DFT results

When Fe3Ni5Zn2 (P4/mmm) (+1.5% biaxial strain in the (001) plane) is calculated with PBEsol, the DOS near EF (about ±0.2 eV) is 0.635 states/eV per atom, the spin polarization near the Fermi level is -41.31 % and the largest on-site spin moment is 2.720 μ_B.
When Ga2AlN2As (No. 119) is calculated with PBE+D3(BJ), the DOS near EF (about ±0.2 eV) is 0.063 states/eV per atom.
We ran PBE on WTa2ZrC4 (No. 65) (+2% biaxial strain in the (010) plane) and found that its DOS near EF (about ±0.2 eV) is 0.326 states/eV per atom, its total energy per atom referenced to zero strain is 20.25 meV atom⁻¹ and its mean in-plane normal stress in the tension-positive convention is 13.93 GPa.
We ran PBE on NiIr (Pm-3m) (at 1.5 GPa) and found that its DOS near EF (about ±0.2 eV) is 1.210 states/eV per atom and its average Fermi velocity is 3.937 10⁵ m/s.
When AlCuTi2 (No. 47) (+3% shear strain between [001] and [100]) is calculated with PBEsol, the DOS near EF (about ±0.2 eV) is 0.965 states/eV per atom, the total energy per atom referenced to zero strain is 1.844 meV atom⁻¹ and the shear component of the stress tensor is 1.307 GPa.
When AgTiAl2 (P-6m2) is calculated with AM05, the DOS near EF (about ±0.2 eV) is 0.474 states/eV per atom and the average Fermi velocity is 3.807 10⁵ m/s.
We ran PBEsol on Fe4DyLu (No. 216) and found that its DOS near EF (about ±0.2 eV) is 2.022 states/eV per atom, its spin polarization near the Fermi level is 57.50 % and its largest on-site spin moment is 5.011 μ_B.
When TaAlS4 (No. 65) is calculated with PBEsol, the DOS near EF (about ±0.2 eV) is 0.160 states/eV per atom.
When SnSi4C3Ge2 (R3m) (at 6 GPa) is calculated with WC, the DOS near EF (about ±0.2 eV) is 0.131 states/eV per atom.
We ran rev-vdW-DF2 on PdPt4 (No. 166) (-0.8% biaxial strain in the (0001) plane) and found that its DOS near EF (about ±0.2 eV) is 1.831 states/eV per atom.
We ran WC on C15 Ir2Sc (No. 227) and found that its DOS near EF (about ±0.2 eV) is 0.646 states/eV per atom.
We ran PBEsol on ordered Hf0.5Zr0.5TaSi2 (No. 25) (+1% biaxial strain in the (001) plane) and found that its DOS near EF (about ±0.2 eV) is 0.449 states/eV per atom.
When VFeSr2O6 (No. 123) (at 4 GPa) is calculated with PBE, the DOS near EF (about ±0.2 eV) is 0.255 states/eV per atom, the spin polarization near the Fermi level is -33.45 % and the largest on-site spin moment is 2.738 μ_B.
We ran rSCAN on V2NbN3 (P-6) and found that its DOS near EF (about ±0.2 eV) is 0.263 states/eV per atom.
When CuCaP (No. 194) (+3% uniaxial strain along [0001]) is calculated with revTPSS, the DOS near EF (about ±0.2 eV) is 0.196 states/eV per atom.
When ReZrS4 (No. 187) (on the lattice of MoReS4) is calculated with r²SCAN, the DOS near EF (about ±0.2 eV) is 0.784 states/eV per atom.
When Sn4CuPd3 (No. 164) is calculated with PBEsol, the DOS near EF (about ±0.2 eV) is 0.392 states/eV per atom.
When SbTe (No. 225) (started as R-3m) is calculated with PBE+D3(BJ) (remark: doubtful), the DOS near EF (about ±0.2 eV) is 0.657 states/eV per atom.
We ran r²SCAN on ordered Sn0.125Ge0.25Si0.625 (No. 156) (-1.6% biaxial strain in the (0001) plane) and found that its DOS near EF (about ±0.2 eV) is 0.113 states/eV per atom, its total energy per atom referenced to zero strain is 7.027 meV atom⁻¹ and its mean in-plane normal stress in the tension-positive convention is -3.108 GPa.
We ran PBE on Mo3Mn3IrCo (Pm) (on the lattice of Mo3Mn3IrPt) (remark: doubtful) and found that its DOS near EF (about ±0.2 eV) is 1.109 states/eV per atom, its spin polarization near the Fermi level is -9.63 % and its largest on-site spin moment is 2.438 μ_B.
We ran LDA on CuCdO2 (No. 123) and found that its DOS near EF (about ±0.2 eV) is 0.185 states/eV per atom and its average Fermi velocity is 6.290 10⁵ m/s.
In the lab, Au2Mn (I4/mmm) shows an ordered moment of 3.6 μB (powder, for Mn, 0 K, neutron diffraction). When Au2Mn (No. 139) is calculated with LDA, the DOS near EF (about ±0.2 eV) is 0.317 states/eV per atom, the average Fermi velocity is 7.786 10⁵ m/s, the spin polarization near the Fermi level is -4.05 % and the largest on-site spin moment is 3.855 μ_B.
When Nb5Te4 (No. 87) is calculated with r²SCAN, the DOS near EF (about ±0.2 eV) is 0.582 states/eV per atom.
We ran vdW-DF on AlAu2 (No. 194) and found that its DOS near EF (about ±0.2 eV) is 0.240 states/eV per atom.
We ran PW91 on PtIr3 (No. 44) and found that its DOS near EF (about ±0.2 eV) is 1.397 states/eV per atom and its average Fermi velocity is 3.541 10⁵ m/s.
We ran PBE on Al5Co2Ru3 (No. 10) (+1.5% uniaxial strain along [100]) and found that its DOS near EF (about ±0.2 eV) is 0.621 states/eV per atom, its total energy per atom referenced to zero strain is 2.183 meV atom⁻¹ and its uniaxial stress (tension positive) is 3.763 GPa.
When ordered Ta0.5Nb0.5 (No. 166) is calculated with PBE, the DOS near EF (about ±0.2 eV) is 1.377 states/eV per atom and the average Fermi velocity is 4.668 10⁵ m/s.
We ran r²SCAN on AlAuCu2 (No. 225) and found that its DOS near EF (about ±0.2 eV) is 0.247 states/eV per atom and its average Fermi velocity is 13.06 10⁵ m/s.
We ran PBE on WNbTe4 (No. 187) (+1% uniaxial strain along [1-100]) and found that its DOS near EF (about ±0.2 eV) is 0.561 states/eV per atom.
When Ta2NbWMo2 (Cmm2) (+1% biaxial strain in the (100) plane) is calculated with PBEsol, the DOS near EF (about ±0.2 eV) is 0.669 states/eV per atom, the total energy per atom referenced to zero strain is 4.285 meV atom⁻¹ and the mean in-plane normal stress in the tension-positive convention is 4.109 GPa.
We ran LDA on Ti (No. 225) and found that its DOS near EF (about ±0.2 eV) is 1.756 states/eV per atom and its average Fermi velocity is 3.407 10⁵ m/s.
When VTaSe5 (No. 107) is calculated with vdW-DF-cx, the DOS near EF (about ±0.2 eV) is 0.627 states/eV per atom and the spin polarization near the Fermi level is 12.91 %.